H4ZnO2F2 (space group C2/m) / r2SCAN+rVV10 / mean distance from the Zn site to its 6 nearest neighbours: 2.054 Å
FeCoNi14 (space group Amm2) / PBEsol / volume: 10.4 Å³ per atom
Sc6ZnHgN2 (space group R32) / r²SCAN / density: 5.449 g/cm³ / mean distance to the nearest neighbour: 2.355 Å / lattice constant a: 6.239 Å / lattice constant c: 15.29 Å / mean distance from the Hg site to its 3 nearest neighbours: 2.925 Å
NbSe2 (space group P42/mnm) / TASK / density of states within about 0.2 eV of the Fermi level: 0.510 states/eV per atom
CoCuAuNi2 (space group P4mm), -0.8% biaxial strain in the (001) plane / PBEsol / volume: 11.9 Å³ per atom
CuAuSn (space group I4/mmm), +2% biaxial strain in the (001) plane / HSE12s / calculated band gap: 0.00 eV
IrPt5 (space group C2/m), at 12 GPa / HSE06 / calculated band gap: 0.00 eV
LaCuO3 (space group R-3c) / r²SCAN / volume: 11.5 Å³ per atom [expt.: volume 11.54 Å³/atom (diffraction)]
Pb2AlNbO6 (space group Fm-3m) / LDA / volume: 11.6 Å³ per atom
CsIBr6 (space group C2/m) / PBEsol (remark: without LO-TO splitting) / top optical phonon: 236 cm⁻¹
GdPt3Ge (space group P4mm) / HSE06 / volume: 18.7 Å³ per atom
BeCd3S4 (space group I-42m) / mTASK / calculated smallest direct gap: 3.511 eV
In3AlSb4 (space group Fmm2) / HSE06 / calculated band gap: 0.78 eV
RuPt (space group P4/mmm) / PBEsol+DMFT / largest lasting moment of a d shell in the paramagnet: 0.261 μB / largest instantaneous moment of a d shell: 1.618 μB / mass enhancement of the quasiparticles: 1.201
Co4Pd5PtNi2 (space group P1), P1 order with 25% unlike pairs / PET-OMat-S (machine-learned potential) / volume: 13.3 Å³ per atom
Zr4Se2TeS5 (space group Cm) / GW (G0W0@r2SCAN) / calculated band gap: 1.12 eV
InAl2BN4 (space group Cm) / PBEsol / volume: 10.5 Å³ per atom
Pb7SSe5Te (space group R3m), +1.5% uniaxial strain along [0001] / r²SCAN / mean transverse strain: -0.505 %
MgTiAg4 (space group Cmmm) / HSE06 / elastic Debye temperature: 266.0 K
TaNbPd6 (space group P-6m2) / r²SCAN / lattice constant a: 5.507 Å / lattice constant c: 4.648 Å / density: 12.41 g/cm³ / mean distance to the nearest neighbour: 2.736 Å / shortest distance from Pd to its first shell of neighbours: 2.729 Å / longest distance from Pd to its first shell of neighbours: 2.823 Å
UCo6Ge6 (space group P6/mmm) / PBEsol / lattice constant a: 5.024 Å / lattice constant c: 7.806 Å / density: 9.997 g/cm³ / mean distance to the nearest neighbour: 2.444 Å / shortest distance from Co to its first shell of neighbours: 2.424 Å / longest distance from Co to its first shell of neighbours: 2.619 Å
MgCdTeSe (space group P4/mmm) / PBEsol+D3(BJ) / volume: 23.1 Å³ per atom
SnSiO4 (space group Cmmm) / rigid-ion Morse (force field) / bulk modulus: 259 GPa
MnOsSi2 (space group P21) / r²SCAN / density of states within about 0.2 eV of the Fermi level: 0.569 states/eV per atom / spin polarisation near the Fermi level: 6.41 % / largest spin moment on one atom: 2.404 μB